{"formula": "Ir3Ge7-type molybdenum antimonide", "xc": "r²SCAN", "atomic volume [Å³/atom]": 22.3}
{"formula": "BiCs2O6Re", "sg": "Cm", "xc": "r²SCAN", "atomic volume [Å³/atom]": 23.6}
{"formula": "Ba4Sn3", "sg": "I-43d", "xc": "r2SCAN+rVV10", "atomic volume [Å³/atom]": 41.4}
{"formula": "Al2LiRe", "sg": "I4/mmm", "xc": "r²SCAN", "atomic volume [Å³/atom]": 13.6}
{"formula": "CaLa3Si4", "sg": "Amm2", "xc": "r²SCAN", "atomic volume [Å³/atom]": 25.4}
{"formula": "Pb2MgO5", "sg": "Cmcm", "xc": "HSE", "atomic volume [Å³/atom]": 14.3}
{"formula": "AgS2Sc", "sg": "P63mc", "xc": "r2SCAN+rVV10", "atomic volume [Å³/atom]": 19.1}
{"formula": "ClInSSi2", "sg": "P3m1", "xc": "vdW-DF3-opt2", "atomic volume [Å³/atom]": 24.6}
{"formula": "KNa2Sb", "sg": "Fm-3m", "xc": "r2SCAN+rVV10", "atomic volume [Å³/atom]": 28.2}
{"formula": "AlF6LiNa2", "sg": "R3", "xc": "r2SCAN+rVV10", "atomic volume [Å³/atom]": 11.0, "observed": "AlF6LiNa2 (P21/c): volume = 10.65 Å³/atom (diffraction)"}
{"formula": "PbPd", "sg": "P63/mmc", "xc": "r²SCAN", "atomic volume [Å³/atom]": 22.0}
{"formula": "AsGeW", "sg": "C2/m", "xc": "r2SCAN+rVV10", "atomic volume [Å³/atom]": 16.7}
{"formula": "Hf9Li2Mg4N14", "sg": "C2/m", "xc": "r2SCAN+rVV10", "atomic volume [Å³/atom]": 11.5}
{"formula": "tungsten trioxide", "sg": "R3c", "xc": "r²SCAN", "atomic volume [Å³/atom]": 13.5, "observed": "WO3 (P21/c): volume = 13.22 Å³/atom (diffraction)"}
{"formula": "Ga2MgY2", "sg": "P4/mbm", "xc": "GGA-PBE", "atomic volume [Å³/atom]": 23.5}
{"formula": "HRhZr2", "sg": "I4/mcm", "xc": "r²SCAN", "atomic volume [Å³/atom]": 15.3}